## Tl2ClI in Amm2, orthorhombic, two-dimensional crystal, 3L
PBEsol results
remark: doubtful
ionization potential: 4.82 eV

## orthorhombic stannous sulfide in Pnma, orthorhombic, (0 1 0) surface plane, 6.0 Å thick film
PBEsol results
remark: doubtful
ionization potential: 4.91 eV
measured: SnS (Pnma): ionisation energy = 4.71 eV (single crystal, 300 K, XPS)

## AlGaN2 in P3m1, trigonal, (11-20) surface plane, 4.8 Å thick film
HSE06@PBE results
ionization potential: 6.31 eV

## K2TiF6 in P-3m1, (10-10) surface, 14.8 Å film
r2SCAN results
ionization potential: 7.83 eV

## GeBi2Se2Te2 in R3m, rhombohedral, two-dimensional crystal, number of layers: 1
rev-vdW-DF2 results
ionization potential: 5.23 eV

## beta-tin difluoride, (0 0 1) surface plane, 16.5 Å thick film
PBEsol results
remark: doubtful: the cells may differ in a second way, such as a distortion that only some of them made, so their differences needn't come from the stated change
ionization potential: 5.73 eV

## wurtzite beryllium monoxide, (10-10) surface plane, 7.0 Å thick film
PBEsol results
ionization potential: 7.10 eV

## GeSiO4 in Pmn21, (100) surface, 4.1 Å film
PBE+D3(BJ) results
ionization potential: 7.08 eV

## Ga5PAs4 in R3m, (11-20) surface, 6.0 Å film
r2SCAN+D3(BJ)-ATM results
ionization potential: 5.33 eV

## monoclinic dicopper tin trisulfide, (0 1 0) surface plane, 17.2 Å thick film
PBEsol results
ionization potential: 4.98 eV
measured: Cu2SnS3 (Cc): ionisation energy = 5.18 eV (powder, photoemission yield spectroscopy)

## In2AsSb in Pmn2_1, orthorhombic, (1 0 0) surface plane, 6.8 Å thick film
PBE+D3(BJ) results
ionization potential: 4.69 eV

## In3PAs2 in P3m1, trigonal, (11-20) surface plane, 4.3 Å thick film
HSEsol results
ionization potential: 5.62 eV

## YAlO3 (yttrium monoaluminate) in R-3c, rhombohedral, (11-20) surface plane, 10.6 Å thick film
HSE06@PBE results
ionization potential: 7.74 eV

## alpha-quartz silicon(IV) oxide in P3_121, trigonal, (0001) surface plane, 5.5 Å thick film
PBE0@PBE results
ionization potential: 10.01 eV
measured: SiO2 (amorphous): ionisation energy = 9.4 eV

## PbSnSeTe in R3m, (11-20) surface, 6.7 Å film
LAK results
ionization potential: 4.48 eV

## Bi2Te2Se in R3m, rhombohedral, two-dimensional crystal, 2L
LDA results
remark: doubtful
ionization potential: 4.84 eV